Computed values

Formula & Symmetry & Case & Functional & Remark & Result & observed \\
\hline
ordered Ta$_{0.25}$Nb$_{0.75}$ & Fm$\bar{3}$m, cubic & - & MACE-MPA-0 (machine-learned potential) & - & elastic stiffness c11 229.3 GPa; elastic stiffness c12 133.2 GPa; elastic stiffness c44 -3.99 GPa & - \\
Hf2ZrTiO8 & C222 & +0.5% biaxial strain in the (001) plane & DFT (PBEsol) & - & distance from titanium to the furthest atom in its first coordination sphere 2.035 Å; ε$_{⊥}$ (normal to the (001) plane) -0.611 % & - \\
Zr$_{2}$CN & R$\bar{3}$m, rhombohedral & +1% biaxial strain parallel to (0001) & DFT (PBEsol) & - & volume 12 A^3/atom & - \\
In$_{4}$YN$_{5}$ & C2/m, monoclinic & - & DFT (PBEsol) & - & electron effective mass m* 0.09 m₀ & - \\
cesium lead iodide & Pm$\bar{3}$m, cubic & at 2 GPa & DFT (PBE) & - & elastic stiffness c44 3.80 GPa; Poisson's ratio (Voigt–Reuss–Hill average) 0.335; longitudinal wave velocity of the polycrystalline aggregate 2.623 km s⁻¹; polycrystalline shear wave velocity 1.306 km s⁻¹; elastic Debye temperature θ$_{D}$ 121.0 K & - \\
Sn$_{2}$OF$_{5}$ & C2/m, monoclinic & - & SevenNet-l3i5 (machine-learned potential) & - & volume 15 A^3/atom & volume 14.19 Å³/atom (293 K, diffraction) \\
NbHfC$_{2}$ & P4/mmm, tetragonal & +4.5% biaxial strain parallel to (001) & PET-OMat-S (machine-learned potential) & - & strain energy per atom 79.14 meV/atom; average of the two in-plane principal stresses (tension taken as positive) 21.43 GPa & - \\
Ni$_{3}$CoSi$_{8}$ & Pmmm, orthorhombic & +1% biaxial strain parallel to (001) & DFT (PBE) & without LO-TO splitting & highest optical phonon frequency at Γ 400 cm⁻¹ & - \\
tantalum pentoxide & I4/mmm, tetragonal & - & DFT (PBEsol) & doubtful & hole effective mass m$_{h}$* harmonically averaged over directions 1.502 m₀ & - \\
ordered CdS$_{0.25}$Se$_{0.25}$Te$_{0.5}$ & P3m1, trigonal & -1.5% biaxial strain parallel to (0001) & DFT (r2SCAN) & - & computed band gap 0.5 eV & - \\
ZrMoN$_{2}$ & P$\bar{6}$m2, hexagonal & - & DFT-LDA & - & DOS within ~0.2 eV of E$_{F}$ 0.559 states/eV per atom; Fermi velocity averaged over the Fermi surface 2.715 10⁵ m/s; arithmetic mean of the Voigt and Reuss shear moduli 139.8 GPa; Hill-averaged Young's modulus 365.6 GPa; elastic stiffness c11 499.4 GPa; elastic stiffness c12 213.7 GPa & - \\
Si$_{3}$H & - & free-standing 2D crystal & hybrid DFT (HSE06) & - & computed band gap 1.5 eV & - \\
Al$_{3}$ScO$_{6}$ & Cm, monoclinic & - & DFT (PBEsol) & - & hole effective mass m$_{h}$* harmonically averaged over directions 2.323 m₀ & - \\
ordered EuSe$_{0.5}$Te$_{0.5}$ & R$\bar{3}$m, rhombohedral & -1.6% biaxial strain parallel to (0001) & DFT (PBE) & - & volume 31 A^3/atom & - \\
WCoSr$_{2}$S$_{6}$ & Fm$\bar{3}$m, cubic & at 8 GPa & DFT (PBE) & - & volume 19 A^3/atom & - \\
ordered Hf$_{0.5}$Zr$_{0.5}$Se$_{2}$ & - & free-standing 2D crystal, biaxial in-plane strain ε = +1% & DFT (PBE) & - & mean nearest-neighbour distance 2.695 Å; thickness d from the bottommost to the topmost atom 3.127 Å; shortest bond length from Zr to its first coordination sphere 2.712 Å; distance from zirconium to the furthest atom in its first coordination sphere 2.715 Å & - \\
MoGeSi & I4mm, tetragonal & +1.5% biaxial strain parallel to (001) & PET-OMAD-S (machine-learned potential) & - & strain energy per atom 7.651 meV/atom; average of the two in-plane principal stresses (tension taken as positive) 5.710 GPa & - \\
Mn2FeGe & Ama2 & -1.5% uniaxial strain along [001] & DFT (PBE) & - & DOS within ~0.2 eV of E$_{F}$ 0.766 states/eV per atom; electron spin polarization in an energy window around E$_{F}$ 12.03 %; largest local magnetic moment (spin contribution) 1.709 μ_B; strain energy per atom 2.158 meV/atom; uniaxial normal stress (compression negative) -3.954 GPa & - \\
ordered Ga$_{0.25}$Al$_{0.75}$P$_{0.5}$Sb$_{0.5}$ & P$\bar{4}$m2, tetragonal & under biaxial strain of +3% in the (001) plane, other dimensions fixed & PBE+D3(BJ) & - & computed band gap 0.6 eV & - \\
GeSiC2 & P-6m2 & - & rev-vdW-DF2 & - & volume 15 A^3/atom & - \\
GaTaO4 & C2 & - & HSE06@PBE & - & computed minimum direct band gap 5.468 eV & - \\
Hf3Ti3AuAl2 & Amm2 & - & DFT (PBE) & - & density of states at the Fermi level 0.895 states/eV per atom & - \\
NiCoCaP$_{2}$ & I$\bar{4}$m2, tetragonal & +3.6% [001] uniaxial strain & DFT (PBE) & - & total magnetic moment per atom 0.2 μ_B/atom & - \\
CsCl-type RuSi & Pm-3m & - & DFT (PBE) & - & DOS within ~0.2 eV of E$_{F}$ 0.131 states/eV per atom & - \\